| Crystal | Symmetry | System | experiment | Method | Result |
|---|---|---|---|---|---|
| SiO2 | P-1 | - | SiO2 (P3221): volume = 12.55 Å³/atom (diffraction) | r2SCAN+rVV10 | volume per atom 16.9 Å^3/atom |
| LiBa3TeF5 | P4/nmm | - | - | r2SCAN | volume per atom 21.8 Å^3/atom |
| SrCaOBrCl | C2/m | (103) surface | - | r2SCAN | surface energy per unit area 0.42 J m⁻² |
| SrO₂ | I4/mcm, No. 140 | - | - | HSE06 | calculated direct band gap 4.85 eV |
| Au₃Mg₄Rb₃Sb₂O₁₂ | C2/m, No. 12 | - | - | r2SCAN | volume per atom 13.6 Å^3/atom |
| Ra₂PO₂N₂H | P2₁2₁2₁, No. 19 | - | - | HSE06 | calculated direct band gap 4.51 eV |
| ZnAl4As2Se4 | C222 | - | - | r2SCAN+rVV10 | shear modulus 33 GPa; Young's modulus of elasticity 82 GPa |
| LaLiGeS₃ | Pnma, No. 62 | - | - | r2SCAN+rVV10 | ρ 4.15 g/cm^3; energy relative to competing phases 99 meV per atom; atomisation energy per atom 4.70 eV/atom |